Experimentally, unstrained NbLaO4 (monoclinic fergusonite, C2/c) has a band gap of 4.35 eV (powder, UV-vis diffuse reflectance). When tetragonal NbLaO4 (-1.5% [001] uniaxial strain) is calculated with HSE, the theoretical minimum direct energy gap is 5.814 eV.
We ran rSCAN on ScInN2 (space group R3m) (+1.5% uniaxial strain along [0001]) and found that its theoretical minimum direct energy gap is 1.605 eV.
We ran evGW@r²SCAN on MgZrO3 (space group R-3c) and found that its theoretical minimum direct energy gap is 6.591 eV.
When Zn4HgTe5 (space group R3m) (+1.5% [1-100] uniaxial strain) is calculated with HSE, the theoretical minimum direct energy gap is 1.221 eV, the energy relative to the unstrained structure is 1.227 meV/atom and the uniaxial stress (tension positive) is 0.874 GPa.
When ZnCd2MgSe4 (space group Pmm2) is calculated with HSE, the theoretical minimum direct energy gap is 2.134 eV.
We ran HSE on PbCs2Cl2At2 (space group I4/mmm) ([110] axis strained by +2%, remaining dimensions unchanged) and found that its theoretical minimum direct energy gap is 3.060 eV.
When unstrained ZnO (wurtzite, P63mc) is measured, the band gap is 3.2 eV. We ran GGA-PBEsol on rock-salt ZnO (space group Fm-3m) (+0.75% biaxial strain in the (110) plane) and found that its theoretical minimum direct energy gap is 2.208 eV.
When Ga2AlAs3 (space group I-4m2) (+2% biaxial strain in the (001) plane, other dimensions held) is calculated with PBEsol+D3(BJ), the theoretical minimum direct energy gap is 0.655 eV.
When K3Ag3P2 (space group R-3m) is calculated with r²SCAN, the theoretical minimum direct energy gap is 1.445 eV.
We ran GGA-PBEsol on Sc2Se2Te (space group Immm) (+1.5% biaxial strain in the (100) plane, other dimensions held) and found that its theoretical minimum direct energy gap is 1.134 eV.
When GaInAs2O8 (space group P-1) (lattice fixed to that of InGaSb2O8) is calculated with SCAN (remark: doubtful: the gap is so narrow that the bands may be crossed or inverted), the theoretical minimum direct energy gap is 0.120 eV.
We ran r²SCAN on YSF (space group P4/nmm) and found that its theoretical minimum direct energy gap is 2.503 eV.
When CuYOS (space group P4/nmm) is calculated with HSE, the theoretical minimum direct energy gap is 2.922 eV.
We ran r²SCAN on In3AlP2AsSb (space group P1) and found that its theoretical minimum direct energy gap is 0.907 eV.
When YCdRbBr5Cl (space group P1) ([001] axis strained by +2%, remaining dimensions unchanged) is calculated with HSE, the theoretical minimum direct energy gap is 4.658 eV.
When Ga3In3P4As2 (space group P3m1) is calculated with r²SCAN0, the theoretical minimum direct energy gap is 1.871 eV.